finnemanite (Pb5As3O9Cl): theory against experiment

Volume
- calculated, r²SCAN+rVV10: 17.86 Å³/atom
- calculated, r2SCAN meta-GGA: 18.36 Å³/atom
- lab: 18.03 Å³/atom (298 K, diffraction)
- lab: 18.08 Å³/atom (diffraction)

Density
- calculated, r2SCAN meta-GGA: 7.24 g/cm³
- calculated, r²SCAN+rVV10: 7.44 g/cm³
- lab: 7.27 g/cm³ (finnemanite, given as specific gravity)
- lab: 7.265 g/cm³ (finnemanite, measured specific gravity)
- lab: 7.55 g/cm³ (finnemanite, single crystal, calculated from X-ray cell)